Simulation summary

According to PBEsol, corundum-type Mg4Ta2O9 (ε_biax = -2% in the (11-20) plane) has a volume of 10 Å³ per atom. In experiments on unstrained Mg4Ta2O9 (P-3c1), the volume is 10.82 Å³/atom (diffraction).

At the r²SCAN level, SrCuInS3 [Cmcm, No. 63] (uniaxial [001] strain of -0.5%) shows a lattice constant a of 3.889 Å, a lattice constant b of 12.76 Å, a lattice constant c of 10.06 Å, a density of 4.817 g/cm³, a mean distance to the nearest neighbour of 2.496 Å and a shortest distance from Cu to its first shell of neighbours of 2.327 Å.